First-principles data

1. Li2O in Fm-3m: TPSSh calculated energy band gap 5.96 eV; vs experiment: band gap = 8.0 eV
2. Ta3B2 in P4/mbm, Nb substituting for Ta (12-fold site), 1 in 24: HSE density of states within about 0.4 eV of the Fermi energy 0.222 states/eV per atom
3. CuAs2Se in P3m1, freestanding sheet, 2-layer: HSE06+D3(BJ) (remark: doubtful) electron work function 4.36 eV
4. Ba2Zn4Ga3Si in P-4m2, neutral gallium monovacancy (5-fold site), periodic cell with 30 atoms: HSE density of states within about 0.4 eV of the Fermi energy 0.372 states/eV per atom
5. AgRhAl4Cu4 in P4/m: HSE density of states within about 0.4 eV of the Fermi energy 0.200 states/eV per atom
6. ordered CuGaSe1.5Te0.5 in C2: r2SCAN+D4 formation energy from the elements -0.49 eV per atom
7. RhPt2(001) surface in I41/amd, film thickness 11.6 Å: LDA electron work function 5.81 eV
8. K3Au3As2 in R-3m: r²SCAN calculated energy band gap 1.32 eV
9. Zr5Te4 in I4/m: HISS calculated energy band gap 0.00 eV
10. Cs2BaI4 in C2/m, (010) surface, 10.1 Å film: HSE12 (remark: doubtful: it includes the strain energy of another functional's geometry) γ_surf 0.17 J/m²
11. Cs3KAu2P2 in Pm, neutral F interstitial, 32-atom cell: GGA-PBEsol (remark: doubtful: the moment doesn't fit the electron count, so bands are partly filled on this k-mesh) M_tot per cell 0.752 μB, largest atomic spin magnetic moment 0.151 μB
12. Ta2PdS6 in C2/m, tellurium dopant on a sulfur site (site 2 of 3), 1 in every 18 substituted: MS0 (remark: doubtful: it includes the strain energy of another functional's geometry) energy of substitution 0.90 eV
13. ordered In0.75Ga0.25N in I-42m, neutral hydrogen interstitial, relative to the pure elements, supercell of 32 atoms: BLYP+D3 (remark: doubtful: it includes the strain energy of another functional's geometry) energy of formation 1.32 eV
14. IrPt2CuAl8 in C222, neutral Al-on-Pt antisite (next to 8 Al and 2 Ir), 36-atom cell, from the pure elements: HSE (remark: doubtful: it includes the strain energy of another functional's geometry) energy of formation 1.55 eV
15. Ca2RuH6 in Fm-3m: HSE formation energy from the elements -0.73 eV per atom
16. Tl2VCl5F in I4mm: GGA-PBEsol net spin moment 0.11 μ_B/atom
17. MoCu2Ru2Ni3 in Pmm2: r²SCAN mean atomic volume 12.3 Å³ per atom
18. HfTiN2O in I4mm, zirconium dopant on a titanium site, 1 in every 5 substituted: r²SCAN (remark: doubtful) ⟨dNN⟩ at the dopant site 1.935 Å
19. In3GaPAs3 in Cm, (010) surface, 8.4 Å film: PBEsol+D3 E_vac − E_VBM 4.99 eV
20. ScInZnSe3 in P21/m, (010) surface, 7.7 Å film: N12 calculated energy band gap 1.31 eV
21. TaVN in P3m1: optB88-vdW density of states within about 0.4 eV of the Fermi energy 0.542 states/eV per atom
22. Cs2TaI6 in Fm-3m: optPBE-vdW (remark: doubtful: it includes the strain energy of another functional's geometry) formation energy from the elements -1.31 eV per atom
23. PdAu2Cu4Sn5 in P3m1: LDA density of states within about 0.4 eV of the Fermi energy 0.413 states/eV per atom
24. ScPd5Ag2 in I4/mmm: v2-sregTM (remark: doubtful) density of states within about 0.2 eV of the Fermi energy 0.548 states/eV per atom